Calculated properties

Sc2Mn3RuSi4 in C222 by LDA => average DOS within approximately ±0.4 eV of the Fermi level 0.732 states/eV per atom, spin polarization near the Fermi level -3.53 %, largest atomic spin magnetic moment 2.246 Bohr magnetons
Ca₃MgC₆ in No. 6 by PBEsol+D3(BJ) => hole effective mass mh* harmonically averaged over directions 1.202 m_e
SnGeSi₄ in No. 44 by PET-OMAD-S (machine-learned potential) => mean atomic volume 22.5 Å3/atom
Ba₂ZrPbO₆ in No. 225 by PBEsol (remark: doubtful) => hole effective mass mh* harmonically averaged over directions 1.242 m_e
Ba3STe2 in P-3m1 by r2SCAN => second-order elastic constant C13 25.21 GPa, second-order elastic constant C33 52.84 GPa, second-order elastic constant C44 27.53 GPa, Hill-averaged Poisson ratio 0.258, polycrystalline longitudinal elastic wave velocity vl 3.553 km/s, polycrystalline shear wave velocity 2.028 km/s
Ga3SeS2 in P-1 by PET-OMat-S+D3(BJ) (machine-learned potential) => GH 21.29 GPa, Young's modulus E in the Hill approximation 52.67 GPa, max. Γ phonon freq. (computed cell) 340.8 cm-1, alloy formation enthalpy from the R3̄m parent compounds GaS and GaSe 3.061 meV per atom, Hill-averaged Poisson ratio 0.237
ordered Sc₀.₂In₀.₈N in No. 119 by vdW-DF => mean atomic volume 16.7 Å3/atom
ordered Ba₂PI₀.₅Br₀.₅ in No. 10 by LC-ωPBE => calculated min. direct gap 6.417 eV
Ca3PdAg2 in P4/mmm by LDA (remark: doubtful) => average DOS within approximately ±0.2 eV of the Fermi level 0.512 states/eV per atom
Ba3SiSe5 in I4/mcm by PBEsol => mean atomic volume 29.0 Å3/atom
TiPdGe in No. 216, biaxial ε∥ = +1.5%, (110) plane by PBEsol => E(ε) − E(0) 5.636 meV per atom, half-trace of the in-plane stress tensor (compression negative) 3.471 GPa
Pd2Si in P-62m by r2SCAN => mean atomic volume 14.1 Å3/atom; vs measured: volume = 13.94 Å³/atom (diffraction)
Ti₃TaCN₃ in No. 123 by optB88-vdW => average DOS within approximately ±0.2 eV of the Fermi level 0.401 states/eV per atom
AlSnGe₂C₃N in No. 6 by r2SCAN => E_f 0.11 eV atom⁻¹
anti-NiAs-type NbN, 10 GPa by r2SCAN => calculated energy band gap 0.00 eV; vs measured: NbN (phase not stated) at ambient pressure: band gap = 0 eV (a metal, no gap)
ordered Sn₀.₅Ge₀.₂₅Si₀.₂₅ in No. 8 by PBEsol => bulk elastic modulus 63 GPa